Computed values

PET-OMat-S (machine-learned potential) run on gallium telluride GaTe, sheet finished: mean in-plane Young's modulus of the sheet = 53.59 N/m
rSCAN run on hafnium aluminum carbide Hf3AlC (space group Pm-3m, No. 221) finished: volume = 17.5 Å³/atom
PBE run on barium niobium tin oxide Ba2NbSnO6 (space group P4/mmm, No. 123), +1.5% equibiaxial strain in (001), other strain components zero (remark: doubtful) finished: energy relative to the unstrained cell = 6.008 meV/atom
PBEsol run on 4H-ZnS (space group P63mc), +0.75% biaxial strain in the (0001) plane finished: theoretical band gap = 2.08 eV; vs expt.: unstrained ZnS (4H, P63mc): band gap 3.85 eV
MEAM (force field) run on dhcp Al (space group P63/mmc), +1% biaxial strain in the (0001) plane finished: volume = 16.8 Å³/atom; vs expt.: unstrained Al (Fm-3m): volume 16.41 Å³/atom (diffraction)
PET-OMat-S (machine-learned potential) run on intermetallic CaNi5 (space group P6/mmm, No. 191) finished: energy of formation = -0.11 eV/atom
MACE-MPA-0 (machine-learned potential) run on strontium lead oxide SrPbO2 (space group P4/mmm, No. 123) finished: bulk modulus = 85 GPa
PW91 run on iron gallium boride Fe3GaB (space group Pm-3m, No. 221), ↑↓↑↓ spin stacking of (111) planes finished: theoretical band gap = 0.00 eV
PBEsol run on tungsten selenide WSe2, sheet finished: electron affinity = 3.47 eV
optB88-vdW run on rutile SnO2 (space group P42/mnm) finished: hole mass (harmonic mean over directions) = 1.574 m_e
optB88-vdW run on TaWS2Te2 (space group Cm, No. 8) finished: theoretical band gap = 0.00 eV
PBEsol run on purple plague (AuAl2), +1.5% strain along [001], no Poisson relaxation (remark: without LO-TO splitting) finished: top optical phonon = 261 cm-1
r²SCAN run on intermetallic Au5CuSn6 (space group P-3m1, No. 164), -1.6% (0001) biaxial strain finished: lattice constant a = 4.256 Å, lattice constant c = 16.64 Å, density = 11.20 g/cm³, mean distance to the nearest neighbour = 2.762 Å, shortest distance from Au to its first shell of neighbours = 2.608 Å, longest distance from Au to its first shell of neighbours = 2.857 Å
MACE-MPA-0 (machine-learned potential) run on intermetallic TiTa3Co8 (space group P3m1, No. 156), -1.5% [0001] uniaxial strain finished: volume = 12.6 Å³/atom
optB88-vdW run on molybdenum rhenium sulfide MoReS4, sheet, both in-plane lattice constants changed by -0.8% finished: theoretical band gap = 0.00 eV
GW (G₀W₀@PBEsol) run on scandium gallium aluminum nitride ScGa2AlN4 (space group P-42m, No. 111) finished: theoretical smallest direct gap = 4.025 eV
PBEsol run on CuAu-ordered In0.5Ga0.5P finished: hole mass (harmonic mean over directions) = 0.161 m_e, shear modulus (Hill average) = 40.49 GPa, Young's modulus (Hill average) = 102.9 GPa, elastic constant C11 = 136.0 GPa, elastic constant C12 = 30.10 GPa
PBEsol run on intermetallic Au2CuSn3 (space group P-3m1, No. 164) finished: lattice constant a = 4.268 Å, lattice constant c = 16.00 Å, density = 10.70 g/cm³, mean distance to the nearest neighbour = 2.698 Å
PBEsol run on hafnium tantalum carbide Hf3TaC4 (space group P4/mmm, No. 123) finished: density of states within about 0.2 eV of the Fermi level = 0.185 states/eV per atom, shear modulus (Hill average) = 210.1 GPa, Young's modulus (Hill average) = 501.1 GPa, elastic constant C11 = 540.4 GPa, elastic constant C12 = 165.3 GPa, elastic constant C13 = 107.0 GPa
LDA run on gamma-TiH (space group P42/mmc), at 2.5 GPa finished: lattice constant a = 2.860 Å, lattice constant c = 4.527 Å, density = 4.383 g/cm³, mean distance to the nearest neighbour = 1.824 Å, shortest distance from Ti to its first shell of neighbours = 1.824 Å, longest distance from Ti to its first shell of neighbours = 1.824 Å
HSE06 run on chromium aluminum niobium selenide Cr2AlNbSe6 (space group R3, No. 146), -0.75% (0001) biaxial strain finished: net moment = 0.40 μB/atom
PBEsol run on chromium lead oxide CrPbO4 (space group Cmmm, No. 65), +0.5% (001) biaxial strain finished: density of states within about 0.2 eV of the Fermi level = 0.402 states/eV per atom, spin polarisation near the Fermi level = 95.86 %, largest spin moment on one atom = 1.993 μB, energy relative to the unstrained cell = 0.264 meV/atom, mean in-plane stress, positive in tension = 1.224 GPa
PBEsol run on intermetallic NiRu (space group P4/mmm, No. 123) (remark: without LO-TO splitting) finished: top optical phonon = 243 cm-1
PBE+D3(BJ) run on MoSeTe (space group R3m, No. 160), +1% (0001) biaxial strain finished: theoretical band gap = 0.52 eV